First-principles data

Hf2N2S (P63/mmc) was studied in revPBE, where its volume equals 14.6 Å³/atom.
Within r2SCAN meta-GGA, wurtzite zinc telluride (P63mc) is found to have a calculated smallest direct gap of 1.841 eV. As measured, ZnTe (P63mc) has a band gap of 2.3 eV (nanostructure, micro-photoluminescence of single nanowires at room temperature).
ZrSi2O6 (C222) ([100] axis strained by +2%, remaining dimensions unchanged) was studied in DFT (PBE), where its energy relative to the unstrained cell equals 2.979 meV/atom and its uniaxial stress, positive in tension equals 3.053 GPa.
Within GW (G0W0@PBE), Li6PAs (P-6m2) (ε_biax = +4.5% in the (10-10) plane, all other strains zero) is found to have a calculated smallest direct gap of 2.245 eV.
Within r2SCAN meta-GGA, Cd2ZnSeTe2 (Imm2) (under biaxial strain of +3% in the (100) plane) is found to have a mean electron mass of 0.08 m_e.
lithium silver hydride (LiAg2H6) (P321) was studied in DFT-LDA, where its volume equals 8.5 Å³/atom.
RbFeF4 (P4/mmm) (+3% biaxial strain in the (001) plane, other dimensions held) was studied in DFT (PBEsol) (remark: doubtful: the result may have an error that comes from the set-up or the analysis), where its largest spin moment on one atom equals 3.743 μB.
BiVAl2O6 (R3) was studied in PET-OMat-S (machine-learned potential), where its elastic constant C44 equals 64.40 GPa, its Poisson's ratio (Hill average) equals 0.300, its longitudinal speed of sound in a polycrystal equals 6.432 km/s, its transverse speed of sound in a polycrystal equals 3.437 km/s and its elastic Debye temperature equals 519.8 K.
Ti2NbCo8Cu intermetallic (Pmm2) was studied in MACE-MPA-0 (machine-learned potential), where its volume equals 12.4 Å³/atom.
14H-silicon carbide (+1.6% uniaxial deformation along [11-20]) was studied in DFT (PBEsol), where its calculated band gap equals 1.53 eV. In experiments on unstrained SiC (phase not stated), the band gap is 3.26 eV.
Hf3CrC2N2 (P4mm) (under biaxial strain of -1% in the (001) plane) was studied in DFT (PBE), where its lattice constant a equals 3.186 Å, its lattice constant c equals 9.010 Å, its density equals 11.61 g/cm³, its mean distance to the nearest neighbour equals 2.167 Å, its shortest distance from C to its first shell of neighbours equals 2.099 Å and its longest distance from C to its first shell of neighbours equals 2.425 Å.
Sc3C2Cl (P-3m1) was studied in TASK, where its mean electron mass equals 0.53 m_e.
Within DFT (PBE), TaGe (F-43m) is found to have a density of states within about 0.2 eV of the Fermi level of 0.846 states/eV per atom and a mean Fermi velocity of 3.673 10⁵ m/s.
Within Stillinger-Weber (force field), a nanosheet of W2MoS3Se3 (εyy = +2.4%, other strain components zero, y in-plane and ⊥ shortest lattice vector) is found to have an energy relative to the unstrained cell of 6.151 meV/atom and a uniaxial stress, positive in tension of 2.706 N/m.
Within rSCAN, SnHgS2 (P4mm) (remark: doubtful) is found to have a density of states within about 0.2 eV of the Fermi level of 0.181 states/eV per atom.
lithium iron vanadium fluoride (Li2FeVF7) (Imm2) was studied in PBE+U, where its energy of formation equals -2.99 eV/atom.
Within DFT (PBE), calcium gold arsenide (Ca2AuAs) (Fm-3m) (under biaxial strain of +1.5% in the (110) plane) (remark: doubtful: the gap is so narrow that the bands may be crossed or inverted) is found to have a calculated band gap of 0.09 eV.
Ga3AsSb2 (Imm2) (on the lattice of In3AsSb2) was studied in DFT (PBEsol), where its bulk modulus equals 18 GPa.
Within r2SCAN meta-GGA, AgReO4 (I41/a) (+2.4% biaxial strain in the (100) plane) is found to have a volume of 14.2 Å³/atom. As measured, unstrained AgReO4 (I41/a) has a volume of 14.18 Å³/atom (297 K, diffraction).
Within mBJ, cubic perovskite KNiF3 (Pm-3m) (+1.2% uniaxial strain along [110]) is found to have a largest spin moment on one atom of 1.853 μB. In experiments on unstrained KNiF3 (cubic, Pm-3m), the ordered moment is 2.2 μB (for Ni, 4.2 K).
silver manganese rhodium fluoride (AgMnRhF6) (P42nm) was studied in PBE+U, where its largest spin moment on one atom equals 4.670 μB.
Within DFT (PBEsol), PbHgSSe (Pmm2) (6 GPa) is found to have a lattice constant a of 4.028 Å, a lattice constant b of 5.550 Å, a lattice constant c of 4.029 Å, a density of 9.566 g/cm³, a mean distance to the nearest neighbour of 2.775 Å and a shortest distance from Pb to its first shell of neighbours of 2.775 Å.
iridium nickel silicide (Ir3NiSi4) (Pm) was studied in DFT (PBEsol), where its volume equals 13.7 Å³/atom.
yttrium lutetium nickel antimonide (YLu3Ni4Sb4) (P-43m) (6 GPa) was studied in r2SCAN meta-GGA, where its lowest optical phonon at the zone centre (negative if imaginary) equals 91.10 cm⁻¹.